Calculations on rhombohedral Ga7P5Sb2 (R3m) (+1.5% biaxial strain in the (10-10) plane) with OFR2 yield a volume of 22.6 Å³ per atom.
Calculations on tetragonal YRu4Si6 (I-42m) (-1.5% uniaxial strain along [110]) with TM yield a calculated band gap of 0.00 eV.
Calculations on hexagonal germanium carbide (P6_3/mmc) (-2.4% uniaxial strain along [0001]) with DFT-LDA yield a calculated smallest direct gap of 0.416 eV.
Calculations on orthorhombic red lead (Pbam) with MACE-MPA-0 (machine-learned potential) yield a volume of 18.2 Å³ per atom. In the lab, Pb3O4 (P42/mbc) shows a volume of 18.20 Å³/atom (293 K, diffraction).